We ran DFT-PBE on Fe [Fm$\bar{3}$m, #225] (remark: doubtful) and found that its elastic constant C44 is 241.6 GPa, its Poisson's ratio (Hill average) is 0.247, its longitudinal speed of sound in a polycrystal is 7.581 km/s, its transverse speed of sound in a polycrystal is 4.397 km/s and its elastic Debye temperature is 666.7 K. In the lab, Fe (Im-3m) shows a Poisson's ratio of 0.29 (polycrystal, 295 K) and a longitudinal speed of sound of 5950 m/s, or 5.95 km/s (polycrystal, electrolytic). In the lab, Fe (bcc, Im-3m) shows a transverse speed of sound of 3.1 km/s (298 K). In the lab, Fe (α, Im-3m) shows a Debye temperature of 467 K (bulk). When O$_6$PbSnSr$_2$ [P4/mmm, #123] is calculated with SevenNet-l3i5 (machine-learned potential), the elastic constant C44 is 29.50 GPa. We ran SevenNet-0 (machine-learned potential) on ordered KI$_{0.5}$Br$_{0.5}$ [P4/mmm, #123] and found that its elastic constant C44 is 2.14 GPa. We ran WC on rhombohedral LiNbO$_3$ [R3c, #161] and found that its elastic constant C44 is 60.21 GPa, its Poisson's ratio (Hill average) is 0.258, its longitudinal speed of sound in a polycrystal is 6.638 km/s, its transverse speed of sound in a polycrystal is 3.792 km/s and its elastic Debye temperature is 570.5 K. When it is measured, the C44 is 59.84 GPa (296 K, ultrasonic velocities), the Poisson's ratio is 0.25, the longitudinal speed of sound is 6.617 km/s (trigonal, single crystal, 293 K, Hill average of single-crystal constants, adiabatic, resonance), the transverse speed of sound is 3.57 km/s and the Debye temperature is 571 K (single crystal, from elastic constants, niobium-rich crystal, from measured elastic constants). We ran PET-OMAD-S (machine-learned potential) on Al$_5$As$_2$GaN$_4$ [P3m1, #156] and found that its elastic constant C44 is 50.40 GPa, its Poisson's ratio (Hill average) is 0.323, its longitudinal speed of sound in a polycrystal is 6.793 km/s, its transverse speed of sound in a polycrystal is 3.472 km/s and its elastic Debye temperature is 481.1 K. When SSeZr [R3m, #160] (in the unit cell of SnSSe) is calculated with DFT-PBE (remark: doubtful: differences from other cells or methods may come from unequal k-meshes, smearings or other settings), the elastic constant C44 is 20.24 GPa. When CoNi$_6$Pt [P4/mmm, #123] is calculated with MACE-MPA-0 (machine-learned potential), the elastic constant C44 is 130.7 GPa, the Poisson's ratio (Hill average) is 0.304, the longitudinal speed of sound in a polycrystal is 5.726 km/s, the transverse speed of sound in a polycrystal is 3.040 km/s and the elastic Debye temperature is 446.6 K. When ordered AlSb$_{0.25}$As$_{0.75}$ [P$\bar{4}$3m, #215] is calculated with PBEsol+D3(BJ), the elastic constant C44 is 47.35 GPa, the Poisson's ratio (Hill average) is 0.282, the Vickers hardness (empirical estimate) is 5.470 GPa, the longitudinal speed of sound in a polycrystal is 5.482 km/s, the transverse speed of sound in a polycrystal is 3.021 km/s and the elastic Debye temperature is 348.6 K. We ran EAM (force field) on Pd$_3$Pt$_5$ [I4/mmm, #139] and found that its elastic constant C44 is 84.06 GPa. When Ce$_3$O$_8$Zr [P4/mmm, #123] is calculated with MACE-MPA-0+D3(BJ) (machine-learned potential), the elastic constant C44 is 44.93 GPa, the Poisson's ratio (Hill average) is 0.342, the longitudinal speed of sound in a polycrystal is 6.520 km/s, the transverse speed of sound in a polycrystal is 3.197 km/s and the elastic Debye temperature is 457.2 K. We ran PBEsol+SOC on W and found that its elastic constant C44 is 155.2 GPa. Measurements on it find a C44 of 151 GPa (bcc, single crystal, 298 K). When D022 Pd$_3$Ta [I4/mmm, #139] is calculated with MACE-MPA-0 (machine-learned potential), the elastic constant C44 is 135.9 GPa, the Poisson's ratio (Hill average) is 0.317, the longitudinal speed of sound in a polycrystal is 5.165 km/s, the transverse speed of sound in a polycrystal is 2.671 km/s and the elastic Debye temperature is 356.8 K. When Cl$_3$PSr$_3$ [Pm$\bar{3}$m, #221] is calculated with DFT-PBEsol, the elastic constant C44 is 16.15 GPa, the Poisson's ratio (Hill average) is 0.239, the longitudinal speed of sound in a polycrystal is 4.678 km/s, the transverse speed of sound in a polycrystal is 2.739 km/s and the elastic Debye temperature is 290.3 K. When C$_6$NbSi$_3$Ta$_2$ [P3m1, #156] is calculated with PET-OMAD-S (machine-learned potential), the elastic constant C44 is 50.41 GPa. We ran DFT-PBEsol on SrCaPCl [P4/mmm] and found that its elastic constant C44 is 22.62 GPa. When ordered Ga$_{0.75}$In$_{0.25}$N [I4/mmm, #139] is calculated with PET-OMAD-S (machine-learned potential), the elastic constant C44 is 163.9 GPa, the Poisson's ratio (Hill average) is 0.256, the longitudinal speed of sound in a polycrystal is 6.944 km/s, the transverse speed of sound in a polycrystal is 3.975 km/s and the elastic Debye temperature is 604.0 K. We ran PET-OMat-S+D3(BJ) (machine-learned potential) on GeHfS$_5$Se$_5$Sn$_3$ [P3m1, #156] and found that its elastic constant C44 is 8.38 GPa. When Ga$_2$S$_3$ [R$\bar{3}$c, #167] is calculated with PET-OMat-S (machine-learned potential), the elastic constant C44 is 11.54 GPa. We ran PET-OMat-S (machine-learned potential) on Pb2TiMnO6 [P4/mmm] and found that its elastic constant C44 is 94.33 GPa. We ran DFT-PBE on Pt [Fm-3m] and found that its elastic constant C44 is 67.09 GPa. When it is measured, the C44 is 76.5 GPa (single crystal, 300 K). We ran PET-OMat-S (machine-learned potential) on ReMoO6 [P4/mbm] and found that its elastic constant C44 is 65.49 GPa, its Poisson's ratio (Hill average) is 0.210, its longitudinal speed of sound in a polycrystal is 7.416 km/s, its transverse speed of sound in a polycrystal is 4.491 km/s and its elastic Debye temperature is 617.2 K. When CdCu$_4$MgS$_8$Sn$_2$ [P$\bar{4}$2m, #111] is calculated with PET-OMat-S (machine-learned potential), the elastic constant C44 is 32.70 GPa. We ran PET-OMat-S (machine-learned potential) on PbZnSSe [R3m] and found that its elastic constant C44 is 9.53 GPa, its Poisson's ratio (Hill average) is 0.342, its longitudinal speed of sound in a polycrystal is 3.118 km/s, its transverse speed of sound in a polycrystal is 1.529 km/s and its elastic Debye temperature is 171.2 K. When GePb$_2$ [P$\bar{3}$m1, #164] is calculated with PET-OMat-S (machine-learned potential), the elastic constant C44 is 12.05 GPa. We ran DFT-PBE on HgSe$_2$Te$_2$Zn$_3$ [P3m1, #156] (remark: doubtful) and found that its elastic constant C44 is 16.23 GPa, its Poisson's ratio (Hill average) is 0.333, its longitudinal speed of sound in a polycrystal is 3.357 km/s, its transverse speed of sound in a polycrystal is 1.681 km/s and its elastic Debye temperature is 184.3 K. We ran revPBE+D3(BJ) on Li$_3$Zn [Fm$\bar{3}$m, #225] and found that its elastic constant C44 is 26.53 GPa and its Poisson's ratio (Hill average) is 0.335. When O$_6$Pb$_2$SnTi [P4/mmm, #123] is calculated with SevenNet-l3i5 (machine-learned potential), the elastic constant C44 is 72.42 GPa, the Poisson's ratio (Hill average) is 0.280, the longitudinal speed of sound in a polycrystal is 5.526 km/s, the transverse speed of sound in a polycrystal is 3.053 km/s and the elastic Debye temperature is 427.6 K. When In3Ga3As4Sb2 [P3m1] is calculated with PET-OMat-S (machine-learned potential), the elastic constant C44 is 22.94 GPa. When B2 RuZr is calculated with DFT-PBEsol, the elastic constant C44 is 68.35 GPa, the melting point is 2290 K, the Poisson's ratio (Hill average) is 0.313, the longitudinal speed of sound in a polycrystal is 5.757 km/s, the transverse speed of sound in a polycrystal is 3.004 km/s and the elastic Debye temperature is 390.0 K. Experimentally, RuZr (Pm-3m) has a melting point of 2403 K. We ran PET-OMat-S (machine-learned potential) on C$_4$In$_4$Th [I4/m, #87] and found that its elastic constant C44 is 17.87 GPa, its Poisson's ratio (Hill average) is 0.336, its longitudinal speed of sound in a polycrystal is 4.478 km/s, its transverse speed of sound in a polycrystal is 2.228 km/s and its elastic Debye temperature is 291.5 K. When HgS$_3$Zn$_2$ [P6$_3$mc, #186] is calculated with MACE-MPA-0 (machine-learned potential), the elastic constant C44 is 19.21 GPa. When BrSbSn$_2$ [P$\bar{6}$m2, #187] (in the unit cell of Sn$_2$SbCl) is calculated with DFT-r2SCAN (remark: doubtful: differences from other cells or methods may come from unequal k-meshes, smearings or other settings), the elastic constant C44 is 26.94 GPa.